Simulation summary

When AgEr2O4 (space group Cmce) is calculated with r2SCAN (remark: 4f moments left out), the largest atomic moment is 0.20 μB, the magnetisation is 0.00 T and the lead of parallel spins over the best other order is -12 meV per magnetic atom.
When MgGe30TcTe32 (space group Cm) is calculated with r2SCAN+rVV10, the largest atomic moment is 3.39 μB, the magnetisation is 0.00 T and the lead of parallel spins over the best other order is -86 meV per magnetic atom.
When AlTaMoO6 (space group P21/c) is calculated with r2SCAN+rVV10, the largest atomic moment is 0.43 μB, the magnetisation is 0.00 T and the lead of parallel spins over the best other order is -28 meV per magnetic atom.
When Nb10O23 (space group C2/m) is calculated with r2SCAN (remark: the magnetic order is undecided), the largest atomic moment is 0.26 μB, the magnetisation is 0.03 T, the size of the spin polarisation at Fermi level is 44 % and the lead of parallel spins over the best other order is 0.0 meV per magnetic atom.
We ran r2SCAN+U on InMn7Ag7GdF48 (space group P1) (remark: the magnetic order is undecided) and found that its largest atomic moment is 6.79 μB, its magnetisation is 0.29 T and its lead of parallel spins over the best other order is -13.6 meV per magnetic atom.
We ran r2SCAN+U+rVV10 on Co16MoO6(TeO4)(TeO6)3(TeO3)3 (space group P1) and found that its largest atomic moment is 2.62 μB, its magnetisation is 0.19 T and its lead of parallel spins over the best other order is -9 meV per magnetic atom.
When TaCrO4 (space group P2/c) is calculated with r2SCAN, the largest atomic moment is 2.42 μB, the magnetisation is 0.00 T and the lead of parallel spins over the best other order is -3 meV per magnetic atom.
We ran r2SCAN+rVV10 on Ga11Cd12Ag12GdTe36 (space group Cm) (remark: the magnetic order is undecided) and found that its largest atomic moment is 7.04 μB, its magnetisation is 0.04 T and its lead of parallel spins over the best other order is 0.0 meV per magnetic atom.
We ran r2SCAN on Ti3Sc6C7 (space group P-31m) (remark: the magnetic order is undecided) and found that its largest atomic moment is 0.08 μB, its magnetisation is 0.11 T and its size of the spin polarisation at Fermi level is 15 %.
When NiMg2S2O6F8 (space group C2/m) is calculated with r2SCAN+rVV10, the largest atomic moment is 0.99 μB and the magnetisation is 0.00 T.
When EuY17Ga5SiO36 (space group Cm) is calculated with r2SCAN (remark: the magnetic order is undecided), the largest atomic moment is 6.58 μB, the magnetisation is 0.10 T and the lead of parallel spins over the best other order is 0.0 meV per magnetic atom.
We ran r2SCAN+U on Fe7CoSi4O16 (space group Pc) and found that its largest atomic moment is 3.49 μB, its magnetisation is 0.00 T and its lead of parallel spins over the best other order is -13 meV per magnetic atom.
We ran r2SCAN on Nd2Mn2O7 (space group Fd-3m) (remark: 4f moments left out) and found that its largest atomic moment is 2.62 μB, its magnetisation is 0.53 T and its lead of parallel spins over the best other order is 1 meV per magnetic atom.
When Mg3ScHf8Ti4N16 (space group I4/mmm) is calculated with r2SCAN, the largest atomic moment is 0.33 μB, the magnetisation is 0.00 T, the size of the spin polarisation at Fermi level is 0.00 % and the lead of parallel spins over the best other order is -9 meV per magnetic atom.
We ran r2SCAN on FeHfAs (space group Pnma) and found that its largest atomic moment is 2.47 μB, its magnetisation is 0.00 T, its size of the spin polarisation at Fermi level is 0.00 % and its lead of parallel spins over the best other order is -32 meV per magnetic atom.
We ran r2SCAN on antiferrodistortive TiEuO3 and found that its largest atomic moment is 6.59 μB, its magnetisation is 0.00 T and its lead of parallel spins over the best other order is -5 meV per magnetic atom. Experiment gives it a saturation moment per atom of 1.346 μB (perovskite, slightly tetragonal at low temperature, powder, SQUID magnetometry).
When RhNi15Mg8O24 (space group Cm) is calculated with r2SCAN+U, the largest atomic moment is 1.71 μB and the magnetisation is 0.81 T.
When NiNb3F18 (space group P321) is calculated with r2SCAN+rVV10, the largest atomic moment is 0.87 μB, the magnetisation is 0.04 T and the lead of parallel spins over the best other order is 18 meV per magnetic atom.
We ran r2SCAN+U+rVV10 on La3TiO6 (space group Cmc21) (remark: the magnetic order is undecided) and found that its largest atomic moment is 0.60 μB, its magnetisation is 0.07 T and its lead of parallel spins over the best other order is 0.0 meV per magnetic atom.
When Heusler TiMnCo2 (space group Fm-3m) is calculated with r2SCAN, the largest atomic moment is 3.35 μB, the magnetisation is 1.17 T, the size of the spin polarisation at Fermi level is 84 % and the lead of parallel spins over the best other order is 163 meV per magnetic atom.
When ordered Na0.5Li0.5La3Co2ZnB2 (space group P4mm) is calculated with r2SCAN+rVV10, the largest atomic moment is 0.10 μB, the magnetisation is 0.03 T and the size of the spin polarisation at Fermi level is 1 %.
When RuY2Te2 (space group P-3m1) is calculated with r2SCAN+rVV10 (remark: the magnetic order is undecided), the largest atomic moment is 1.82 μB, the magnetisation is 0.00 T, the size of the spin polarisation at Fermi level is 0.00 % and the lead of parallel spins over the best other order is -1.1 meV per magnetic atom.
We ran r2SCAN on CuLaO3 (space group R-3c) and found that its largest atomic moment is 0.71 μB, its magnetisation is 0.00 T and its lead of parallel spins over the best other order is -90 meV per magnetic atom.
When Ni4O2(OH)3F (space group P2/m) is calculated with r2SCAN+U, the largest atomic moment is 1.75 μB, the magnetisation is 0.21 T and the lead of parallel spins over the best other order is -54 meV per magnetic atom.